Calculated properties

Cd4Se3S (P63mc) | r²SCAN | shear modulus 15 GPa | Young's modulus 42 GPa
Sc3AlB (Pm-3m), (110) surface | r²SCAN | surface energy 1.5 J/m²
GaAl3S6 (P1) | r²SCAN | formation energy -1.1 eV per atom
MgPdAs (F-43m), (210) surface | PBEsol | surface energy 1.0 J/m²
CaNi8F24 (R32) | r²SCAN | shear modulus 39 GPa | Young's modulus 96 GPa
Sr3Al2P4 (C2/c) | DD-RSH-CAM with spin-orbit coupling | calculated excess of the least direct gap over the band gap by DD-RSH-CAM 0.00 eV
Zn2BiSb3 (P41), temperature: 600, bands: hse06, carriers: electrons, doping: 19 | strained cells' levels (r2SCAN, without spin-orbit coupling) | electrons' deformation potential 1.5 eV
LaNb2O6 (Pnma) | r²SCAN | formation energy -3.2 eV per atom
K2Se3 (Aea2) | r2SCAN+rVV10 | density 3.50 g/cm³ | energy above competing phases 12 meV/atom | cohesive energy 2.93 eV/atom [measured: K2Se3 (Cmc21): density 3.31 g/cm³ (directly measured, not X-ray density)]
BaMgI4 (Pnma) | HSE06 | calculated least direct gap 4.36 eV | calculated band gap with spin-orbit coupling 4.26 eV
Se3S (P3121) | r²SCAN | volume 29 Å³ per atom
(SOF3)(BF4) (P3m1) | the Bethe-Salpeter equation for an X-ray absorption spectrum (on r2SCAN's bands) | cross-section at the first peak of the S K edge by the Bethe-Salpeter equation 1.33 Mb
AlSb (F-43m) | r²SCAN | lattice thermal conductivity in its best direction at 300 K by the Boltzmann equation in r2SCAN 61.35 W/(m K)
CaYMgSi2 (Pnma) | r²SCAN | phonon-limited resistivity at 300 K along the best direction in r2SCAN 36.51 μΩ cm | ratio of the highest to the lowest resistivity by direction in r2SCAN 2.18 | phonon-limited resistivity at 77 K by Ziman's formula in r2SCAN 5.47 μΩ cm | rise of the phonon-limited resistivity with temperature at 300 K in r2SCAN 0.381 % per K | Drude lifetime of the electrons at 300 K in r2SCAN 14.9 fs | plasma energy in r2SCAN 2.68 eV
Sc4NiB6 (Cmmm) | r²SCAN | bulk modulus 168 GPa
Cs4Al2O4(O2) (P-1), (20-1) surface | r²SCAN | surface energy 0.5 J/m²
TcRu (Pmma) | r²SCAN | bulk modulus 332 GPa
KZn4As2P (R-3m) | r2SCAN+rVV10 | net magnetic moment 0.0 μB per atom
CaMgCd2Te4 (Pmn21) | HSE06 | net magnetic moment 0.0 μB per atom
VCr2Si6 (I4/mmm) | r²SCAN | bulk modulus 204 GPa
nickel aluminate (Imma), temperature: 300, mass of: Al, mass: 69.7 | Boltzmann equation in r2SCAN+U, with Al's mass set to 69.7 (remark: without scattering by spins) | lattice thermal conductivity along b at 300 K by the Boltzmann equation in r2SCAN+U, with one element's mass changed 36.63 W/(m K) | lattice thermal conductivity along c at 300 K by the Boltzmann equation in r2SCAN+U, with one element's mass changed 38.56 W/(m K)
α-quartz silica (P3121) | HSE06 | calculated least direct gap 8.08 eV [measured: SiO2 (P42/mnm): optical gap 8.75 eV (single crystal, 290 K, optical absorption threshold)]
Pa2Si2O9 (Pmmn), (100) surface | r²SCAN | surface energy 0.7 J/m²
Zr8Tc (C2/m) | r²SCAN | formation energy -0.1 eV per atom